Simulation summary

revPBE run on GaSc3N4 (space group P-43m) (remark: without LO-TO splitting) finished: top optical phonon = 607 cm⁻¹
LDA run on MoS2 (molybdenum disulphide), 2D sheet, in-plane strain: +1.2%, biaxial finished: lowest optical phonon at the zone centre (negative if imaginary) = 286.7 cm⁻¹
PET-MAD-S 1.6 (machine-learned potential) run on Na3Li3Bi2 (space group P3m1) (remark: without LO-TO splitting) finished: top optical phonon = 305 cm⁻¹
PBEsol0 run on InTaO4 (indium tantalate) (space group Cmmm), in the InVO4 lattice finished: calculated smallest direct gap = 5.014 eV
PBE run on GaN (gallium(III) nitride) finished: volume = 11.7 Å³ per atom [experiment: volume 11.52 Å³/atom (diffraction)]
PBE run on t-hafnia finished: mean electronic relative permittivity = 4.936, long-wavelength refractive index (mean over directions) = 2.222, birefringence (extraordinary less ordinary index) = -0.095 [experiment: HfO2 (phase not stated): electronic permittivity 4 (from refractive index squared), refractive index 1.95 (infrared)]
PBEsol run on ordered Hf0.4Zr0.6O2 (space group C2/m), applied [001]–[010] shear of +4.5% (remark: doubtful) finished: hole mass (harmonic mean over directions) = 0.702 m_e
PET-MAD-S 1.6 (machine-learned potential) run on hexagonal lanthana (space group P-3m1), uniaxial strain ε = +1% along [1-100] finished: volume = 16.3 Å³ per atom [experiment: unstrained La2O3 (Ia-3): volume 18.62 Å³/atom (diffraction)]
PBEsol run on AgCu2MoTi (space group I4mm) finished: energy of formation = 0.15 eV per atom
r2SCAN run on ordered Hf0.5Zr0.5O2 (space group R-3m), pressurized to 4.5 GPa finished: lowest optical phonon at the zone centre (negative if imaginary) = 113.4 cm⁻¹
PBE run on AlAs3Ga2 (space group I-4m2) finished: hole mass (harmonic mean over directions) = 0.104 m_e, shear modulus (Hill average) = 40.44 GPa, Young's modulus (Hill average) = 100.1 GPa, Poisson's ratio (Hill average) = 0.238, Vickers hardness (empirical estimate) = 6.106 GPa
PBEsol run on ordered In0.5GaAl0.5O3 (space group R3) (remark: doubtful) finished: hole mass (harmonic mean over directions) = 1.596 m_e
HSE06@PBE run on Zr2N2S (space group P63/mmc) finished: calculated smallest direct gap = 2.792 eV
LDA run on corundum-type gallium(III) oxide finished: calculated smallest direct gap = 2.931 eV [experiment: smallest direct gap 5.3 eV (α (corundum))]
LDA run on AuAlO2 (space group P4/mmm) (remark: doubtful) finished: density of states within about 0.2 eV of the Fermi level = 0.315 states/eV per atom
PBEsol run on CoNiSi (space group F-43m) finished: volume = 12.4 Å³ per atom
RPBE run on Bi2Sr2CaCu2O8 (space group I4/mmm) (remark: doubtful: it includes the strain energy of another functional's geometry) finished: energy of formation = -1.48 eV per atom
PET-OMat-S (machine-learned potential) run on GeSiTaTi (space group Pmmm), under biaxial strain of +1% in the (001) plane finished: volume = 16.1 Å³ per atom
PBE run on AgAsClNi (space group R3m) finished: density of states within about 0.2 eV of the Fermi level = 0.750 states/eV per atom, mean Fermi velocity = 2.407 10⁵ m/s
MACE-MPA-0 (machine-learned potential) run on ordered Sc0.8In0.2N (space group R-3m) (remark: without LO-TO splitting) finished: top optical phonon = 606 cm⁻¹
SevenNet-l3i5+D3(BJ) (machine-learned potential) run on ordered Mg0.8Zn0.2O (space group R-3m) finished: shear modulus (Hill average) = 94.94 GPa, Young's modulus (Hill average) = 236.2 GPa, elastic constant C11 = 292.6 GPa, elastic constant C12 = 88.70 GPa, elastic constant C13 = 81.28 GPa, elastic constant C33 = 295.9 GPa
GW (G0W0 from PBEsol) run on B4 magnesium sulphide finished: calculated band gap = 5.06 eV
PBE+D3(BJ) run on PtSe4Zr (space group P2/c), ε_biax = +1% in the (100) plane, all other strains zero finished: lowest optical phonon at the zone centre (negative if imaginary) = -46.58 cm⁻¹
PBEsol run on ordered Ga0.4Al0.6Sb0.4As0.6 (space group Cm) (remark: doubtful: it includes the strain energy of another functional's geometry) finished: energy of formation = -0.25 eV per atom